First-principles data

Compound; Space group; System; experimental value; Functional; Remark; Result
ZrP2O6F2; P-3m1; +3% biaxial strain in the (0001) plane, other dimensions held; -; SevenNet-0+D3(BJ) (machine-learned potential); -; "strain energy per atom 16.22 meV atom⁻¹; mean biaxial stress (tension positive) 6.055 GPa"
Ca2MnO3 (calcium manganese oxide); Immm; in the unit cell of Ca2CuO3; -; PBEsol; -; minimum optical phonon frequency ω_min at the Γ point (imaginary modes negative) 177.9 1/cm
Ti2VSi2; P4/mbm; +1% uniaxial strain along [110], other dimensions held; -; HISS; -; calculated electronic band gap 0.0 eV
Ti2Ni2Cu2InAl; P-4m2; on the lattice of Ti2Pt2Cu2InAl; -; PBEsol; -; room-temperature resistivity 55 μΩ·cm
Ba-Mg-Au compound Ba2MgAu; P4/mmm; -; -; r2SCAN+SOC; -; formation energy from the elements -0.4 eV/atom
CuAl2-type iron hemiboride; -; -; saturation moment per atom 1.28 μB (Al2Cu type, bulk magnetic measurements); HSE06; -; magnetic moment per atom 1.8 μ_B/atom
TiAlSb (titanium aluminum antimonide); P4/nmm; -; -; PBEsol; -; bulk modulus B 97 GPa
TaSrP2O8; C2/m; +2% equibiaxial strain in (001); -; LDA; -; DOS near EF (about ±0.4 eV) 0.420 states/eV per atom
CaWO4; I41/amd; -; "CaWO4 (I41/a): Young's modulus 96 GPa, Poisson's ratio 0.29; CaWO4 (tetragonal, I41/a): shear modulus 37.23 GPa (293 K, Hill average of single-crystal elastic constants), longitudinal speed of sound 4.697 km/s (293 K, Hill average of single-crystal elastic constants), transverse speed of sound 2.472 km/s (293 K, Hill average of single-crystal elastic constants)"; PET-OMAD-S (machine-learned potential); -; "G_VRH 27.21 GPa; E_Hill 73.01 GPa; energy relative to the I41/a phase 50.18 meV atom⁻¹; Voigt-Reuss-Hill Poisson ratio ν_VRH 0.341; longitudinal sound speed in the polycrystalline material 4.601 km s⁻¹; transverse sound velocity vt of the polycrystalline aggregate 2.258 km s⁻¹"
ordered Sn1.5Ge0.5C; Cm; -; -; r2SCAN+SOC; -; calculated electronic band gap 0.0 eV
Pt4Sb (platinum antimonide); I4/m; -; -; PET-MAD-S 1.6 (machine-learned potential); -; minimum optical phonon frequency ω_min at the Γ point (imaginary modes negative) 76.21 1/cm
Rh-Fe-Al compound Rh2FeAl; P4/mmm; -; -; HSE06; -; "DOS near EF (about ±0.2 eV) 0.198 states/eV per atom; spin polarization near EF -27.33 %; G_VRH 101.3 GPa; E_Hill 262.4 GPa; second-order elastic constant C11 381.6 GPa; second-order elastic constant C12 122.1 GPa"
BaCu2O3 (barium copper oxide); Cmmm; -; -; HSEsol; -; calculated electronic band gap 0.0 eV
CaNiCu2; R3m; -; -; SOGGA; -; volume 17 A^3/atom
ordered Si0.5Ge0.1Sn0.4; R3m; -; -; MACE-MPA-0 (machine-learned potential); without LO-TO splitting; highest phonon wavenumber at q = 0 (without LO–TO splitting) 395 1/cm
antifluorite magnesium methanide; -; +1.5% equibiaxial strain in (001); -; PBEsol; -; "strain energy per atom 4.453 meV atom⁻¹; mean biaxial stress (tension positive) 4.012 GPa"
ordered Si0.5Ge0.5O2; Pnc2; -; -; PBEsol; -; "highest Gamma-point phonon wavenumber of the calculated cell 843.4 1/cm; mixing energy relative to GeO2 and SiO2 in the Pbcn structure 19.77 meV atom⁻¹"
Mo2WS5Te; P3m1; +0.5% equibiaxial strain in (0001); -; LDA; -; volume 18 A^3/atom
Sc2SiS; R-3m; -; -; r2SCAN; -; volume 19 A^3/atom
Ba-Hg-In compound BaHgIn3; I-4m2; -; -; HSE06; -; DOS near EF (about ±0.2 eV) 0.315 states/eV per atom
La2AsTe; P4/mmm; -; -; SevenNet-0 (machine-learned potential); -; minimum optical phonon frequency ω_min at the Γ point (imaginary modes negative) 31.22 1/cm
SnCdAuCuTe4; I-4; -; -; PET-OMAD-S (machine-learned potential); -; bulk modulus B 48 GPa
Ga3NAs2; I-4m2; +1.5% biaxial strain in the (001) plane, other dimensions held; -; PET-OMat-S (machine-learned potential); -; "strain energy per atom 4.836 meV atom⁻¹; mean biaxial stress (tension positive) 2.622 GPa"
baria; P63mc; -; BaO (Fm-3m): highest zone-centre phonon 146 cm⁻¹ (infrared TO mode); PBEsol; without LO-TO splitting; highest phonon wavenumber at q = 0 (without LO–TO splitting) 377 1/cm